Simulation summary

DFT-HSE06 run on KCuVSe3 [Cmcm] finished: calculated band gap Eg = 0.00 eV
r²SCAN linear response run on 1T-VCl2 finished: Weiss constant θ from linear-response Jij = -246 K; vs expt.: Curie-Weiss temperature = -437 K
r²SCAN+U run on RaBaFeTeO6 [Cccm] finished: magnetization M = 0.00 μB/atom
DFT-r2SCAN run on ordered Na0.5Li2.5BN2 [Cmcm] finished: theoretical density = 1.89 g/cc, E_compound − E_competing phases = 26 meV per atom, cohesive energy = 4.27 eV atom⁻¹
DFT-r2SCAN run on K2MoO4 [Fd-3m] finished: V/N = 17.4 Å^3/atom; vs expt.: K2MoO4 (C2/m): volume = 18.21 Å³/atom (diffraction)
r²SCAN+rVV10 run on LuBiO3 [Ccc2] finished: V/N = 16.9 Å^3/atom
derived from the RPA on formation and cohesion (on PBEsol's orbitals) run on Li2CdSn [Fm-3m] finished: formation energy per lithium atom in the random phase approximation = -0.66 eV
r²SCAN+U run on Ni9O8F2 [R-3m] finished: V/N = 9.6 Å^3/atom
DFT-PBE run on HoIr2BeSi [I4mm] (remark: 4f moments left out) finished: magnetization M = 0.00 μB/atom
r²SCAN+U run on CsNi2F6 [Fd-3m] finished: magnetic polarization J = 0.27 T, absolute spin polarisation at the Fermi level = 100 %, energy of the lowest non-ferromagnetic order relative to the ferromagnetic state = 29.2 meV per magnetic atom
DFT-r2SCAN run on Ce3Ga2B12 [Cmmm] (remark: the magnetic order is undecided) finished: magnetization M = 0.06 μB/atom
DFT-r2SCAN run on BSe [P63/mmc] finished: theoretical density = 4.35 g/cc, cohesive energy = 4.56 eV atom⁻¹
r²SCAN+rVV10 run on BiCd2VO6 [Cmc2_1] finished: magnetization M = 0.00 μB/atom
DFT-r2SCAN run on CsCo2F6 [Fd-3m] finished: V/N = 15.2 Å^3/atom
DFT-PBE run on ZrVGe [P4/nmm] finished: magnetization M = 0.00 μB/atom
DFT-HSE06 run on Rb2TaAgPo4 [Fddd] finished: calculated band gap Eg = 1.79 eV